DFT results

DFT-PBEsol gives AlN (P42/mnm) (at 3 GPa) a min. optical phonon freq. at Γ (imag. as negative) of 136.7 cm^-1, an orientation-averaged phonon thermal conductivity at 300 K of 223.3 W/m·K, an in-plane (⊥ c) lattice thermal conductivity at 300 K of 192.6 W/m·K, a lattice thermal conductivity in the c direction at 300 K of 284.7 W/m·K and a mean phonon thermal conductivity κ<sub>ph</sub> at 300 K, excluding phonon-isotope scattering of 223.5 W/m·K. In experiments on AlN (2H, P63mc) at ambient pressure, the thermal conductivity is 2.85 W/(cm K), or 285 W/(m K). In experiments on AlN (P63mc) at ambient pressure, the thermal conductivity is 180 W/(m K) (substrate ceramic) and the thermal conductivity is 285 W/(m K) (295 K). DFT-PBEsol predicts that rhombohedral Ta<sub>4</sub>Cr (R-3m, no. 166) has an average volume per atom of 16.4 Å³ per atom. SCAN+rVV10 predicts that Pd2SiGeS8 (P-1) has a harmonic mean of the directional hole effective masses of 0.929 m_0 and an energy relative to the composition-weighted average of PdSiS<sub>4</sub> and PdGeS<sub>4</sub> in their C2/m forms of 1.895 meV per atom. DFT (LDA) gives CaYPt2 (P4/mmm) (+1.5% uniaxial strain along [001]) (remark: doubtful) a mean Fermi speed of 7.042 10⁵ m/s.